Simulation summary

We ran DFT (PBEsol) on Cu2HfTe3 (space group C2/m) (-3.6% uniaxial strain along [100], other dimensions held) (remark: doubtful: the gap is so narrow that the bands may be crossed or inverted) and found that its theoretical E_g (direct) is 0.267 eV.
When B2 RhTi (space group Pm-3m) is calculated with TM, the V/N is 14.7 Å³/atom. When RhTi (P4/mmm) is measured, the volume is 14.95 Å³/atom (diffraction).
We ran r2SCAN meta-GGA on Y₄AsSb₂Se (space group Imma) (Imma chemical order, 62% hetero-pairs) and found that its V/N is 27.1 Å³/atom.
We ran DFT (PBEsol) on CsMnC₃N₃ (space group Fm3̄m) (-1.5% [111] uniaxial strain) and found that its DOS within ~0.4 eV of E_F is 0.232 states/eV per atom, its degree of spin polarisation around E_F is -90.27 %, its maximum atom-resolved spin moment is 1.443 Bohr magnetons, its strain energy is 0.275 meV/atom and its σ_uniaxial (tensile > 0) is -0.372 GPa.
We ran PBEsol+DMFT on SrFe2HfO6 (space group P-6m2) and found that its largest long-lived d-shell local moment in the paramagnetic state is 4.828 Bohr magnetons and its largest equal-time local magnetic moment of any d shell is 4.845 Bohr magnetons.
When WNi8 (space group I4/mmm) (+2.4% uniaxial strain along [100], other dimensions held) is calculated with HSE06 hybrid DFT, the DOS within ~0.2 eV of E_F is 0.587 states/eV per atom, the strain energy is 7.024 meV/atom and the σ_uniaxial (tensile > 0) is 8.126 GPa.
We ran HSE06 hybrid DFT on VRuCoGa (space group P4mm) and found that its theoretical E_g is 0.00 eV.
When Fe₄NiGa₂ (space group R3̄m) (+0.75% (0001) biaxial strain) is calculated with r2SCAN meta-GGA, the DOS within ~0.2 eV of E_F is 0.490 states/eV per atom, the degree of spin polarisation around E_F is -25.12 %, the maximum atom-resolved spin moment is 2.637 Bohr magnetons, the strain energy is 1.415 meV/atom and the mean in-plane normal stress in the tension-positive convention is 2.635 GPa.
We ran DFT (PBEsol) on Mn3NiSi4 (space group R3) and found that its net magnetization is 0.13 μB/atom.
When AgCNSe (space group Pnnm) (-1.2% (010) biaxial strain) is calculated with SevenNet-l3i5 (machine-learned potential), the strain energy is 0.432 meV/atom and the mean in-plane normal stress in the tension-positive convention is -0.242 GPa.
We ran DFT (PBEsol) on Sn8Si7C (space group R3m) (at 4 GPa) and found that its V/N is 24.1 Å³/atom.
When K2TeO4 (space group I4/mmm) (on the lattice of Rb2TeO4) is calculated with LMBJ, the m_e* is 1.04 m_0.
When NaCl-type LuBi (uniaxial ε_[001] = -1.5%, ε_⊥ = 0) is calculated with rev-vdW-DF2 (remark: doubtful: the pseudopotential, basis or grid may have caused an error; without LO-TO splitting), the highest optical phonon frequency at Γ is 132 cm⁻¹.
When fluorite-type PtSn₂ (+0.75% (111) biaxial strain) is calculated with r2SCAN+SOC, the DOS within ~0.2 eV of E_F is 0.320 states/eV per atom, the avg. Fermi velocity v_F is 8.512 10⁵ m/s, the strain energy is 1.003 meV/atom and the mean in-plane normal stress in the tension-positive convention is 0.964 GPa.
When Y₂ZrO₃ (space group P3̄m1) is calculated with r2SCAN meta-GGA, the theoretical E_g is 0.00 eV.
When Rh₂Pd₂SbAs (space group P4mm) (-1% [110] uniaxial strain) is calculated with DFT (PBEsol), the DOS within ~0.2 eV of E_F is 0.154 states/eV per atom, the strain energy is 0.987 meV/atom and the σ_uniaxial (tensile > 0) is -1.982 GPa.